DFT results

| formula | symmetry | case | functional | remark | result | experiment |
|---|---|---|---|---|---|---|
| HfWO4 | P-1 | - | LDA | doubtful: it includes the strain energy of another functional's geometry | enthalpy of formation -2.96 eV atom⁻¹ | - |
| MnP-type PtGe(100) surface | - | film 11.4 angstroms in thickness | r²SCAN | - | work function Φ 4.93 eV | - |
| Ga3Al4P2As5 | Cm | - | PET-MAD-S 1.6+D3(BJ) (machine-learned potential) | - | Hill-averaged shear modulus GH 42.66 GPa; polycrystalline Young's modulus (Hill) 107.0 GPa; Poisson's ratio (Voigt–Reuss–Hill average) 0.254; Vickers hardness predicted by an empirical model 6.441 GPa | - |
| ordered In1.5Al0.5O3 | R3 | - | GGA-PBEsol | - | cell parameter a 5.332 angstrom; c-axis lattice parameter 14.06 angstrom; mass density 6.724 g/cm3; average nearest-neighbor distance 1.996 angstrom; average distance between In and its 6 nearest neighbours 2.191 angstrom | - |
| NiSi(010) surface | Pmmn | film 6.5 angstroms in thickness | GGA-PBEsol | - | electronic DOS in a window of about ±0.2 eV centered on the Fermi energy 0.347 states/eV per atom | - |
| Hf3Ge3N4O6 | Amm2 | - | GGA-PBEsol | - | highest Γ-point phonon frequency of the simulation cell 776.7 cm-1 | - |
| TiSiC2 | P63mc | - | GGA-PBE | doubtful | orientationally averaged effective hole mass (harmonic average) 1.620 m0 | - |
| In2GaAl2As5 | Cm | - | GGA-PBE | - | calculated Eg 0.38 eV | - |
| alpha-cristobalite SiO2(100) surface | - | film 4.9 angstroms in thickness | MS2 | - | ionization potential 8.75 eV | SiO2 (amorphous): ionisation energy = 9.4 eV |
| Ti4CN3 | Cmmm | neutral C vacancy, relative to the pure elements, supercell of 32 atoms | GGA-PBE | - | E_f 0.98 eV | - |
| dhcp Pd(0001) surface | P63/mmc | film 11.3 angstroms in thickness | MEAM (force field) | - | surface energy per unit area 1.40 J/m² | Pd (fcc, Fm-3m): mean surface energy = 2.1 J/m² |
| InTe | Fm-3m | neutral In vacancy, cell size N_atoms = 32 | GGA-PBEsol | - | electronic DOS in a window of about ±0.4 eV centered on the Fermi energy 0.409 states/eV per atom | - |
| SnO | Pbcm | - | vdW-DF-cx | - | average volume per atom 17.8 A^3/atom | SnO (P4/nmm): volume = 17.46 Å³/atom (diffraction) |
| LiZnP | - | (110) surface slab, ≈8 Å thick, Li → Ag substitution at the outermost Li sites | GGA-PBEsol | - | calculated minimum direct band gap 0.396 eV | - |
| Pt3S2Se4 | C2/m | neutral Pt vacancy (next to 1 S and 5 Se), 27-atom cell, from the pure elements | r2SCAN+rVV10 | doubtful: the cell, or its vacuum, may be too small for this result | E_f 2.97 eV | - |
| In2AlN2P | Cm | neutral In vacancy (site 3 of 4), relative to the pure elements, supercell of 36 atoms | r²SCAN | - | E_f 4.48 eV | - |
| AuAl | P21/m | - | r²SCAN | - | electronic DOS in a window of about ±0.2 eV centered on the Fermi energy 0.221 states/eV per atom | - |
| CoAg(11-20) surface | P-6m2 | film 5.4 angstroms in thickness | GGA-PBE | - | electronic DOS in a window of about ±0.2 eV centered on the Fermi energy 1.248 states/eV per atom; spin polarization ratio near the Fermi energy -72.19 %; maximum local spin moment 1.829 Bohr magnetons | - |
| TaNb2BiO10 | Amm2 | - | GGA-PBE | - | calculated widest band gap in the vicinity of the Fermi level 1.204 eV; calculated energy of the lowest unoccupied state relative to the highest occupied state 1.204 eV | - |
| Si4C | I-4m2 | (100) surface, 3.5 Å film | LDA | - | ionization potential 4.74 eV | - |
| Pt3Se4Te2 | P3m1 | In substitutional on Pt (site 3 of 3), 1 out of 12 | GGA-PBE | doubtful: it includes the strain energy of another functional's geometry | ΔE_sub -0.35 eV | - |
| Hf2CSn MAX phase | P63/mmc | Al substitutional on Sn, 1 out of 8 | r²SCAN | - | ΔE_sub 0.02 eV | - |
| Cr5Te8 | C2/m | Ti substitutional on Cr (7-fold site), 1 out of 10 | LDA | - | ΔE_sub -1.62 eV | - |
| ZnGe2SiTe2 | R3m | neutral Te-on-Zn antisite, cell size N_atoms = 24 | PBE+D3(BJ) | - | electronic DOS in a window of about ±0.4 eV centered on the Fermi energy 0.234 states/eV per atom | - |
| WCrSi4 | C2/m | - | GGA-PBEsol | - | enthalpy of formation -0.44 eV atom⁻¹ | - |
| Si2CGe | Pmm2 | - | GFN1-xTB (tight binding) | - | electronic DOS in a window of about ±0.4 eV centered on the Fermi energy 0.159 states/eV per atom | - |
| BiSbTe3 | P21/m | 2D sheet, 2-layer-thick film | PBE+D3(BJ) | - | average nearest-neighbor distance 3.030 angstrom; geometric thickness (center to center of the outermost atoms) 17.60 angstrom; average interlayer spacing 10.12 angstrom | - |
| rutile GeO2 | P42/mnm | - | r²SCAN | - | calculated minimum direct band gap 2.189 eV | band gap = 4.6 eV (rutile, single crystal, spectroscopic ellipsometry) |
| CdHgZn2Se4 | P3m1 | neutral Se vacancy (next to 1 Cd and 3 Hg), 32-atom cell | GGA-PBEsol | - | average outward relaxation of the first-neighbor shell around the defect -0.266 angstrom; max. displacement of host atoms 0.762 angstrom | - |
| paraguanajuatite (Bi2Se3) | - | 2D sheet, 1-layer-thick film | LDA | - | enthalpy of formation -0.27 eV atom⁻¹ | - |
| ordered NiGe0.5Si0.5(010) surface | P21/m | film 5.1 angstroms in thickness | GGA-PBE | - | average nearest-neighbor distance 2.281 angstrom; distance between the top and bottom atomic planes of the slab 3.432 angstrom; shortest interatomic contact 2.251 angstrom | - |
| Ba3Zn2As4(010) surface | C2/m | film 9.0 angstroms in thickness | GGA-PBE | - | electron affinity 2.89 eV | - |